First-principles data

When ZrTaNbVC₄ (R3m) is calculated with PBEsol, the calculated VBM–CBM gap is 0.00 eV.
We ran PBE on HfNiGe₂(100) (Pmn2₁) (t_film = 3.9 Å) and found that its calculated VBM–CBM gap is 0.00 eV.
When tetragonal NaTaO3 (P4/mbm) is calculated with LDA, the calculated VBM–CBM gap is 2.19 eV. In experiments on NaTaO3 (orthorhombic, Pnma), the band gap is 4.1 eV (direct).
We ran LDA on an isolated sheet of CdI2-type stannic selenide (layer number N = 1) and found that its calculated VBM–CBM gap is 0.63 eV. In experiments on bulk SnSe2 (CdI2 type (C6), P-3m1), the band gap is 1.0 eV (indirect).
When Ga₂TeSe (Cm) is calculated with LDA, the calculated VBM–CBM gap is 0.97 eV. In the lab, GaTe0.5Se0.5 (alloy, monoclinic, C2/m) shows a band gap of 1.8 eV (nanostructure, photoluminescence).
We ran r2SCAN on D019 MoCo₃(0001) (t_film = 6.1 Å) (remark: doubtful) and found that its calculated VBM–CBM gap is 0.00 eV.
When an isolated sheet of Al₂InGaTeSe₃ (Cm) (layer number N = 1) is calculated with HSE06@PBE, the calculated VBM–CBM gap is 2.50 eV.
When TiNiSi₂(100) (Pmn2₁) (t_film = 9.5 Å) is calculated with revPBE, the calculated VBM–CBM gap is 0.00 eV.
When WC-type niobium(III) nitride(11-20) (P-6m2) (t_film = 4.4 Å) is calculated with rVV10, the calculated VBM–CBM gap is 0.00 eV. As measured, bulk NbN (Fm-3m) has a band gap of 0 eV (a metal, no gap).
When BaNa₂S₂(11-20) (P-3m1) (t_film = 11.4 Å) is calculated with HSE06@PBE, the calculated VBM–CBM gap is 3.27 eV.
We ran PBEsol on PrScAgZn (P4mm) and found that its calculated VBM–CBM gap is 0.00 eV.
We ran PBEsol on Ti₃SeS₂ (Cm) and found that its calculated VBM–CBM gap is 0.00 eV.
When the (110) surface of diamond cubic Si (Fd-3m) (9.6 Å film, hydrogen-capped) is calculated with LDA, the calculated VBM–CBM gap is 0.96 eV. In the lab, bulk Si (diamond structure, Fd-3m) shows a band gap of 1.1 eV (0 K).
When Hf2CN (Pmmn) is calculated with PW91, the calculated VBM–CBM gap is 0.00 eV.
We ran revTPSS on Cs2Se3 (Cmc21) and found that its calculated VBM–CBM gap is 0.94 eV.
We ran PBEsol on PdNi₃(010) (P2₁/m) (t_film = 5.4 Å) and found that its calculated VBM–CBM gap is 0.00 eV.